r2SCAN predicts that a Ba3Ti3O6(BO3)2(10-10) slab (P-62m, No. 189) has a surface energy γ of 1.00 J m⁻². In the lab, NbSe2 (P63/mmc) shows a volume of 21.44 Å³/atom (diffraction). r²SCAN+rVV10 gives 2H-niobium(IV) selenide (P63/mmc, No. 194) a volume of 22.3 Å3/atom. HSEsol gives CsAgTe (Cmcm, No. 63) a formation energy per atom of -0.69 eV per atom. r²SCAN+rVV10 gives the (0001) surface of Ni12GaTe20Br3 (P-3m1) (no spin) a surface energy γ of 0.07 J m⁻². r²SCAN+rVV10 predicts that Sb2TeSe2 (Pnma) has a ρ of 5.97 g/cm³ and an E_coh per atom of 2.90 eV per atom. PBEsol gives Li2Zr3N4 (P3m1) a formation energy per atom of -1.53 eV per atom. r²SCAN+D4 gives Ta2MoTe6 (C2/m) a shear modulus μ of 21 GPa and a modulus of elasticity of 52 GPa. r2SCAN gives Mn3Al2B4 (Immm, No. 71) a volume of 9.6 Å3/atom. r2SCAN gives a MgTiPd2(331) slab (Fm-3m, No. 225) a surface energy γ of 1.52 J m⁻². r2SCAN gives NaCa3Dy2Ru6Si6 (P4mm, No. 99) a formation energy per atom of -0.76 eV per atom. r2SCAN gives V3O7 (trivanadium heptaoxide) (Pmmn, No. 59) a volume of 12.4 Å3/atom. HSE06 predicts that Nd3Cu2Hf(PO4)(SO4)3(TeO3)4 (P1, No. 1) has a ρ of 5.14 g/cm³ and a ΔE vs. competing phases of 29 meV/atom. an optimally tuned hybrid (PBE-based, with a spin-orbit correction) gives CdSc2SeS3 (R-3m, No. 166) a min. direct gap minus Eg (optimally tuned hybrid DFT) of 0.00 eV. G₀W₀@r²SCAN predicts that RbLaSi2Te2O12 (C2) has a calculated fundamental band gap from G₀W₀ of 5.51 eV. rev-vdW-DF2 gives Ga2OSe2 (R-3m, No. 166) a net spin moment of 0.00 Bohr magnetons per atom. r2SCAN predicts that a KNa11BiNb3O16(110) slab (Cm, No. 8) has a surface energy γ of 0.89 J m⁻². r²SCAN+rVV10 predicts that Fe2Ga2S5 (P63/mmc, No. 194) has a volume of 18.8 Å3/atom. Experimentally, SrCrO3 (tetragonal perovskite, P4/mmm) has an ordered moment of 0.8 μB (for Cr, minority tetragonal phase). r²SCAN+U gives SrCrO3 (strontium chromite) (P4/mmm, No. 123) a largest atomic magnetic moment of 1.62 μB, a magnetisation μ0M of 0.00 T and a magnetic energy difference ΔE = E_other − EFM (lowest-energy other order) of -58 meV per magnetic atom. r²SCAN+U gives Ni2MoO6 (Pbcn, No. 60) a ρ of 5.80 g/cm³ and a ΔE vs. competing phases of 125 meV/atom. r²SCAN+rVV10 predicts that Ba2ZrO4 (Pnma, No. 62) has a formation energy per atom of -3.24 eV per atom. band alignment (HSE06, as a correction to r²SCAN) predicts that a La4Nd2O9(0001) slab (P-3m1, No. 164) (against: Si) (remark: about 0.4 eV less on a face of like energy; 4f levels left out) has a HSE06 hole injection barrier from silicon of 0.91 eV and a HSE06 carrier barrier min(ΔEc, ΔEv) from Si of 0.91 eV. In the lab, AgHgVO4 (C2) shows a volume of 14.04 Å³/atom (293 K, diffraction). r2SCAN predicts that AgHgVO4 (Pnma) has a volume of 14.3 Å3/atom. r2SCAN predicts that SrO2 (strontium dioxide) (I4/mmm, No. 139) has an optical dielectric constant calculated with r2SCAN of 3.10. Experimentally, Na2Si2O5 (amorphous) has a shear modulus of 22.9 GPa and a Young's modulus of 60.3 GPa. r2SCAN gives Na2Si2O5 (Aem2) a shear modulus μ of 28 GPa and a modulus of elasticity of 72 GPa. r2SCAN gives the (101) surface of HoPd2Ge (Pnma) an E_vac − EF of 3.29 eV. r2SCAN gives Sc11ThN12 (P4/mmm, No. 123) a bulk modulus of 201 GPa. r2SCAN gives PdHg2 (P4/mmm, No. 123) a formation energy per atom of -0.18 eV per atom. r²SCAN+rVV10 predicts that Sr2LaN2 (R-3m, No. 166) has a bulk modulus of 44 GPa. r²SCAN+rVV10 gives Ta8W (P-31m, No. 162) a bulk modulus of 217 GPa. Experimentally, Bi2WO6 (Pca21) has a density of 9.5 g/cm³. r2SCAN predicts that gamma-bismuth tungsten oxide has a ρ of 9.28 g/cm³, a ΔE vs. competing phases of -44 meV/atom and an E_coh per atom of 5.13 eV per atom. r2SCAN gives Pr5As2O10Cl (C2/m, No. 12) (remark: 4f moments left out) a net spin moment of 0.00 Bohr magnetons per atom. r2SCAN gives the (-134) surface of In14AlSb3As12 (P1) a surface energy γ of 0.55 J m⁻².